First-principles data

Q: What does DFT-r2SCAN give for In₂Al₂P₃As (R3m) (constrained to the In₂Ga₂P₃As lattice)?
A: The mean nearest-neighbour distance is 2.442 Å and the avg. NN distance at the Al site (4 neighbors) is 2.423 Å.

Q: What does PBEsol+D3(BJ) give for a two-dimensional structure of Sn₃GeS₈?
A: The computed Eg is 1.11 eV.

Q: What does DFT (LDA) give for Hg2STe (Pmmn)?
A: The DOS near EF (about ±0.2 eV) is 0.407 states/eV per atom.

Task: estimate the DFT-PBE result for Al₃NSb₂ (P3m1) ((0001) biaxial strain, ε = -1.2%).
Answer: mean atomic volume 22.6 Å³/atom

Q: What does SCAN give for BaCO₃ (barium carbonate) (Pnma)?
A: The computed Eg is 4.80 eV.

Q: What does DFT-r2SCAN give for In₃Cu₅O₄ (Cm) (pressurized to 3 GPa)?
A: The mean atomic volume is 15.2 Å³/atom.

Task: estimate the PBE+D3(BJ) result for InVTe₃ (P3m1).
Answer: a-axis length 4.110 Å, c 10.04 Å, D_calc 6.202 g/cc, mean nearest-neighbour distance 2.768 Å, shortest bond length from Te to its first coordination sphere 2.750 Å and first-shell Te bond distance (max.) 2.796 Å

Q: What does DFT-PBE give for Sr2ZrRuO6 (P4/mmm)?
A: The net magnetization is 0.21 μ_B/atom.

Q: What does DFT-PBE give for Nb2W5 (C2/m)?
A: The DOS near EF (about ±0.2 eV) is 0.422 states/eV per atom.

Q: What does PBE+D3(BJ) give for Mo₃ReS₈ (P6̄m2) ((0001) biaxial strain, ε = +1.6%)?
A: The a-axis length is 3.197 Å, the c is 23.83 Å, the D_calc is 5.753 g/cc, the mean nearest-neighbour distance is 2.405 Å, the shortest bond length from S to its first coordination sphere is 2.391 Å and the first-shell S bond distance (max.) is 2.411 Å.

Task: estimate the MACE-MPA-0 (machine-learned potential) result for CdMgGa₄O₈ (F4̄3m).
Answer: modulus of rigidity (Hill average) 62.15 GPa, Young's modulus (Voigt–Reuss–Hill average) 164.4 GPa, elastic stiffness constant C11 200.6 GPa, elastic stiffness constant C12 131.8 GPa, elastic stiffness constant C44 92.37 GPa and Poisson's ratio νH in the Hill approximation 0.323

Task: estimate the PBE+D2 result for GaN (gallium nitride) (P6₃/mmc).
Answer: formation enthalpy -0.17 eV atom⁻¹
When GaN (P63mc) is measured, the formation enthalpy is -160 kJ/mol (298 K, thermochemical tables).